Computed values

Compound	Space group	System	Method	Remark	net magnetic moment μ [μ_B/atom]	lab value
B1 GdN	-	at 4 GPa	PBEsol	-	3.50	GdN (Fm-3m) at ambient pressure: saturation moment per atom 3.3 μB (0 K)
Al2RuFeO6	R3	-	r2SCAN	-	0.41	-
Pt2NiCu3 intermetallic	P-3m1	+2% isotropic strain within the (0001) plane	PBE	-	0.16	-
HfCrO4	P21/c	-	PBE+U	-	0.33	-
chromium chloride (CrCl3)	-	2D slab, biaxially strained in plane by +1.5%	MS2	-	0.75	-
CrTiMoN3	P3m1	-	PBE	-	0.36	-
MnBi2S4	-	sheet	AM05	-	0.71	-
manganese ruthenium platinum nitride (Mn6RuPtN2)	P4/mmm	-	WC	doubtful	1.04	-
FePd6In	P4/mmm	on the lattice of FePd6Au	PW91	-	0.53	-
Fe5Cu3 intermetallic	I4/mmm	-	LDA	-	1.67	-
europium palladium silver antimonide (Eu3Pd4Ag2Sb5)	Pmmn	-	PBE+U	-	1.53	-
G-phase Hf6Co7Al16	-	-	PBE	-	0.00	-
TiW intermetallic	P4/mmm	-	LDA (VWN)	doubtful	0.00	-
L12 MnPt3	-	-	PBE	-	1.07	saturation moment per atom 1.01 μB
LaCoO2S	Pmm2	-	LDA+U	-	0.42	-
V2SSe2	P-3m1	at 1 GPa	PBE+D3(BJ)	-	0.80	-